DFT results

Formula  Symmetry  Functional  ΔH$_{f}$ [eV per atom]  measured
Li5Mn3P4  P-42m  r²SCAN  -0.74  -
B$_{2}$Ir$_{3}$Y  P6/mmm, hexagonal  GGA-PBE  -0.68  -
Sr3FeMoO7  I4mm  r²SCAN  -2.64  -
Pd$_{4}$Tm$_{3}$Zn$_{4}$  Immm, orthorhombic  GGA-PBE  -0.70  -
Bi$_{2}$O$_{6}$W  C2/m, monoclinic  r²SCAN  -1.82  Bi2O6W (Pca21): formation enthalpy = -1441 kJ/mol, or -1.659 eV/atom (oxide-melt solution calorimetry)
MgNi$_{2}$  Fd-3m, cubic  r²SCAN  -0.16  MgNi2 (MgNi2 type (C36), P63/mmc): formation enthalpy = -55.3 kJ/mol (298 K)
GaLiO$_{2}$  I4$_{1}$/amd, tetragonal  GGA-PBE  -1.92  -
Br$_{2}$Cl$_{2}$O$_{4}$Si$_{3}$  I4$_{1}$, tetragonal  r²SCAN  -2.17  -
ordered Rb$_{0.5}$Na$_{0.5}$YO$_{2}$  P2/m, monoclinic  r²SCAN  -2.94  -
EuPtCd2  Cmcm  r²SCAN  -0.66  -
Ni2VSn  I4/mmm  r²SCAN  -0.13  -
MnSn  P6$_{3}$/mmc, hexagonal  r²SCAN  0.01  -
Cs$_{2}$LaN$_{3}$Te$_{2}$  P-3m1, trigonal  r²SCAN  -0.97  -
O$_{6}$TcTi$_{2}$  P4$_{2}$/mnm, tetragonal  r2SCAN+U  -2.78  -
Li$_{5}$N$_{4}$Ni$_{2}$Sr$_{2}$  I4/mmm, tetragonal  GGA-PBE  -0.43  -
As$_{2}$GeMg$_{5}$  R-3m, rhombohedral  r2SCAN+rVV10  -0.59  -